Task: estimate the rev-vdW-DF2 result for monoclinic Se$_{8}$SnTa$_{2}$Zr [P2/m] (-1% strain applied along the [010] axis).
Answer: average volume per atom 24.2 Å3/atom

Task: estimate the r2SCAN result for In5N2Sb3 [Immm].
Answer: heat of formation 0.28 eV/atom

Task: estimate the PBEsol result for trigonal CdGeO$_{6}$Te [P312].
Answer: electron band mass 0.25 m₀

Q: What does rMS-RPBEl give for tetragonal CoFeHf$_{2}$ [P4/mmm] (remark: doubtful: it includes the strain energy of another functional's geometry)?
A: The heat of formation is -0.40 eV/atom.

Q: What does HSE06 give for tetragonal Ag$_{3}$Ir$_{4}$ [I4/mmm] (remark: doubtful: it includes the strain energy of another functional's geometry)?
A: The heat of formation is 0.25 eV/atom.

Q: What does r2SCAN give for Cl3CsIIn2Tl [Cm]?
A: The calculated VBM–CBM gap is 2.29 eV.

Q: What does WC give for tetragonal Pd$_{5}$Sn$_{2}$ [P4/mmm]?
A: The calculated VBM–CBM gap is 0.00 eV.

Task: estimate the HSE06 result for hexagonal CoY [P6$_{3}$/mmc] (keeping the YRu lattice).
Answer: calculated VBM–CBM gap 0.00 eV

Task: estimate the r2SCAN result for a sheet of Hf3TiS8.
Answer: calculated VBM–CBM gap 0.96 eV

Task: estimate the HSE06+BSE result for orthorhombic K$_{2}$O$_{4}$PTl [Imm2] ((001) biaxial strain, ε = +0.75%).
Answer: binding energy E$_{b}$ of the lowest-energy direct exciton 0.984 eV, optical gap (lowest bright exciton) 4.085 eV and BSE refractive index at 589 nm 1.931

Q: What does PBEsol give for orthorhombic Br$_{6}$FeNaRb$_{2}$ [Immm] (120° spin spiral) (remark: doubtful)?
A: The calculated VBM–CBM gap is 0.43 eV.

Task: estimate the PBEsol+SOC result for tetragonal CoTi$_{4}$Zr [P4/mmm].
Answer: N(E) within ~0.2 eV of E$_{F}$ 1.117 states/eV per atom and maximum spin magnetic moment on a single atom 0.006 μ_B

Task: estimate the PBEsol+SOC result for CoIr3 [Pm-3m] (-2.4% biaxial strain in the (001) plane).
Answer: N(E) within ~0.2 eV of E$_{F}$ 1.337 states/eV per atom and mean magnitude of the group velocity on the Fermi surface 3.808 10⁵ m/s

Q: What does rSCAN give for TaPd7 [Fm-3m]?
A: The N(E) within ~0.2 eV of E$_{F}$ is 0.720 states/eV per atom.

Task: estimate the PET-OMAD-S (machine-learned potential) result for cubic CoPSe [P2$_{1}$3] (keeping the CoPS lattice).
Answer: bulk modulus K 234 GPa

Q: What does MACE-MPA-0 (machine-learned potential) give for orthorhombic Re$_{2}$U ((001) biaxial strain, ε = +3%)?
A: The average volume per atom is 18.6 Å3/atom.
Measurements on unstrained Re2U (Cmcm) find a volume of 18.12 Å³/atom (diffraction).